CoPd3Ni2 [C2/m, #12]
functional: EAM (force field)
volume: 13.2 Å³/atom

Al2Ge2Se2S3 [P3m1]
functional: DFT (LDA)
volume: 19.2 Å³/atom

PtZnSeTe [P4/mmm, #123], +1.2% uniaxial strain parallel to [110]
functional: PET-MAD-S 1.6 (machine-learned potential)
volume: 20.6 Å³/atom

Ag2NiSn [F-43m, #216], -0.5% uniaxial strain parallel to [001]
functional: DFT (PBE)
volume: 17.1 Å³/atom

Ag2In [P63/mmc, #194], under 6 GPa pressure
functional: revTPSS
volume: 17.5 Å³/atom

TiSnO4 [P63mc, #186]
functional: DFT (PBEsol)
volume: 26.6 Å³/atom

WS2 [P63/mmc, #194], biaxial ε_∥ = -2.4%, (0001) plane
functional: DFT (LDA)
volume: 16.5 Å³/atom
measured: unstrained WS2 (P63/mmc): volume 17.68 Å³/atom (diffraction)

ordered Li3P0.5As0.5 [P-6m2, #187]
functional: AM05
volume: 15.5 Å³/atom